First-principles data

| formula | space group | system | functional | remark | enthalpy of formation [eV per atom] | measured |
|---|---|---|---|---|---|---|
| ZrSnS4 | P2/m | - | r2SCAN+rVV10 | - | -1.2 | - |
| PdNiGe2 | Pmc21 | - | PBEsol | - | -0.4 | - |
| W3AlC2 | P63/mmc | - | r2SCAN | doubtful: it includes the strain energy of another functional's geometry | 0.1 | - |
| MgCdGe2O6 | R3 | - | r2SCAN+rVV10 | doubtful: it includes the strain energy of another functional's geometry | -2.1 | - |
| TiS2 | P-3m1 | 2D slab, 1 ML | vdW-DF2 | doubtful: it includes the strain energy of another functional's geometry | -1.4 | - |
| 10H-PbI2 | P3m1 | - | r2SCAN+rVV10 | doubtful: it includes the strain energy of another functional's geometry | -1.0 | PbI2 (P-3m1): formation enthalpy = -175.48 kJ/mol (298 K) |
| Li6Cl4IBr | Cmmm | - | PBEsol | - | -1.7 | - |
| antifluorite Li2Te | Fm-3m | - | SCAN | doubtful: it includes the strain energy of another functional's geometry | -1.2 | formation enthalpy = -85 kcal/mol (298 K) |
| ordered In0.25Ga0.75Se | Cm | 2D slab, 1 ML | optB88-vdW | doubtful: it includes the strain energy of another functional's geometry | -0.5 | - |
| Bi2Sb4Se6Te3 | C2/m | - | r2SCAN | doubtful: it includes the strain energy of another functional's geometry | -0.2 | - |
| Sb2SeTe2 | R3m | - | r2SCAN+D4 | doubtful: it includes the strain energy of another functional's geometry | -0.2 | - |
| 6R-CaSi2 | R-3m | - | PBE+D3 | doubtful: it includes the strain energy of another functional's geometry | -0.4 | formation enthalpy = -151.04 kJ/mol |
| GaAsP2Se6 | R3 | 2D slab, 1 ML | r2SCAN+rVV10 | doubtful: it includes the strain energy of another functional's geometry | 0.0 | - |
| scrutinyite-type SnO2 | - | - | PBEsol+D3(BJ) | doubtful: it includes the strain energy of another functional's geometry | -1.8 | SnO2 (tetragonal, P42/mnm): formation enthalpy = -577.63 kJ/mol (298 K) |
| D019 MoRh3 | - | - | PBE | - | -0.3 | - |
| orthorhombic PtGe | - | - | PBE | doubtful: it includes the strain energy of another functional's geometry | -0.4 | formation enthalpy = -91 kJ/mol (by direct synthesis calorimetry) |
| ordered InTe0.5Se0.5 | R3m | - | LDA | - | -0.4 | - |
| ZrTaW2Si8 | C222 | - | SCAN | doubtful: it includes the strain energy of another functional's geometry | -0.3 | - |
| MoSiC2 | P3m1 | - | LDA | doubtful: it includes the strain energy of another functional's geometry | 0.3 | - |
| AuIn2Sn2 | Fmm2 | - | PBE | doubtful: it includes the strain energy of another functional's geometry | 0.0 | - |
| ZnCuSi2O6 | Cm | - | PBE+D3 | doubtful: it includes the strain energy of another functional's geometry | -1.8 | - |
| Cs2AgBiBr6 | P4/mmm | - | LDA | - | -1.4 | - |
| SbAsP2 | P1 | - | PBE+D3 | doubtful: it includes the strain energy of another functional's geometry | 0.1 | - |
| TiPdSi2 | P21/m | - | LDA | doubtful: it includes the strain energy of another functional's geometry | -0.5 | - |